Computed values

According to r2SCAN, BiMgRbCl6 [P312] (pressurized to 3 GPa) has an absorption edge at α = 10 μm⁻¹ of 4.538 eV, a reflectivity at 589 nm of 10.33 %, an index of refraction at 589 nm of 1.947, an imaginary refractive index (589 nm) of 0.000, an index of refraction at 193 nm of 1.343 and an imaginary refractive index (193 nm) of 1.253. At the r2SCAN+D3(BJ) level, Ir6VTi [P-6m2] (pressurized to 10 GPa) shows an electronic density of states near the Fermi level (within about 0.2 eV) of 0.496 states/eV per atom. According to r2SCAN, monoclinic AgCNS has a minimum first-shell distance around Ag of 2.123 Å and a maximum first-shell Ag–neighbour separation r_max of 2.123 Å. At the r2SCAN level, Al2MgGeO6 [R3] shows a heat of formation of -2.9 eV per atom. At the HSE06 level, Cu3Ni5 [Cmmm] (remark: doubtful: it relaxed to a cell whose proportions differ from the given one's by over 8%) shows a calculated bandgap energy of 0.0 eV. At the RPA@PBEsol level, FeMn [R-3m] (remark: doubtful: it includes the strain energy of another functional's geometry) shows a heat of formation of 0.2 eV per atom. At the HSEsol level, Al5P2As2Sb [R3m] (keeping the Ga5P2As2Sb lattice) shows a calculated direct band gap of 1.468 eV. At the AM05 level, CoGe2 [P42/mnm] shows a calculated bandgap energy of 0.0 eV. Measurements on CoGe2 (phase not stated) find a band gap of 0 eV (metallic, no gap). At the PBEsol level, Eu2Zn2GeSn [P-6m2] shows an atomic volume of 23 Å³ per atom. At the PBEsol level, NiRh5 [Cmmm] shows a heat of formation of 0.0 eV per atom. According to PET-OMat-S (machine-learned potential), ZnPt5 [P4/mmm] has a min. optical phonon freq. at Γ (imag. as negative) of 47.85 cm-1. According to MACE-MPA-0+D3(BJ) (machine-learned potential), In6NP3As2 [Pm] has a θD from the mean sound velocity of 254.6 K. At the optPBE-vdW level, K3AsP2 [C2/c] (+0.8% uniaxial strain along [100]) shows an energy difference ΔE with respect to the unstrained lattice of -0.024 meV atom⁻¹ and a σ (uniaxial, tension positive) of -0.004 GPa. According to PBEsol, Co3Nb [I4/mmm] (pressurized to 3 GPa) has an atomic volume of 12 Å³ per atom. At the r2SCAN level, Pd3Y2Zn [P4/mmm] (under biaxial strain of +2% in the (001) plane, other dimensions fixed) (remark: doubtful: the k-mesh, or the interpolation on it, may be too coarse) shows an electronic density of states near the Fermi level (within about 0.2 eV) of 0.470 states/eV per atom, an energy difference ΔE with respect to the unstrained lattice of 10.48 meV atom⁻¹ and a mean biaxial stress (tension positive) of 4.280 GPa. At the PBEsol level, Cu4Ag3Rh [P2/m] ((001) biaxial strain, ε = +1.6%) shows an electronic density of states near the Fermi level (within about 0.2 eV) of 0.492 states/eV per atom, an energy difference ΔE with respect to the unstrained lattice of 5.860 meV atom⁻¹ and a mean biaxial stress (tension positive) of 4.013 GPa. At the r2SCAN+D3(BJ) level, C6H12O2 [P-1] shows an atomic volume of 8 Å³ per atom. When it is measured, the volume is 8.85 Å³/atom (150 K, diffraction). At the r2SCAN level, Ga5RuU [P4/mmm] (remark: not the ground state; doubtful) shows a heat of formation of -0.4 eV per atom. At the r2SCAN+D3(BJ) level, C10H8N6 [P21] (pressurized to 0.5 GPa) shows a calculated bandgap energy of 4.0 eV. At the vdW-DF3-opt1 level, ZrNi4Zn2Ge [P4/mmm] shows an electronic density of states near the Fermi level (within about 0.2 eV) of 0.585 states/eV per atom. At the PBEsol level, SnHgLi2S2Te2 [Fmm2] (remark: doubtful: it relaxed to a cell whose proportions differ from the given one's by over 8%) shows a heat of formation of -0.6 eV per atom. According to AM05, Pb4ZnSeTe4 [R3m] (remark: doubtful: it includes the strain energy of another functional's geometry) has a heat of formation of -0.2 eV per atom. At the PET-OMat-S (machine-learned potential) level, ZrFe2Pd9 [P4/mmm] shows a bulk modulus B0 of 161 GPa. At the PBEsol level, Co5IrMo2 [Amm2] (remark: doubtful: two programs disagree under PBEsol) shows an index of refraction at 589 nm of 4.657, an imaginary refractive index (589 nm) of 4.759 and an imaginary refractive index (193 nm) of 2.089. According to vdW-DF, ZrSnO3 [Amm2] has a mh* (harmonic average over directions) of 0.628 m0. At the HSE06 level, Sn3Bi2Se6 [P-31m] shows an electronic density of states near the Fermi level (within about 0.4 eV) of 0.081 states/eV per atom. According to r2SCAN, CuLi3F6 [R3] (keeping the Li3AgF6 lattice) has a largest single-site spin moment (m_max) of 1.150 Bohr magnetons. According to LDA, W2Si [P-31m] has an atomic volume of 17 Å³ per atom. According to PBEsol, Mo3Ta5 [P4/mmm] has an electronic density of states near the Fermi level (within about 0.2 eV) of 0.871 states/eV per atom. At the r2SCAN+D3(BJ) level, C6H16ClN [P31c] (pressurized to 1.5 GPa) shows a min. optical phonon freq. at Γ (imag. as negative) of 42.76 cm-1. At the r2SCAN level, W2V6Ti3Ta [R3m] shows an electronic density of states near the Fermi level (within about 0.4 eV) of 1.513 states/eV per atom. At the r2SCAN level, Au8Ni [I4/mmm] (+1% uniaxial deformation along [100]) shows an electronic density of states near the Fermi level (within about 0.2 eV) of 0.374 states/eV per atom, an energy difference ΔE with respect to the unstrained lattice of 0.280 meV atom⁻¹ and a σ (uniaxial, tension positive) of 0.534 GPa.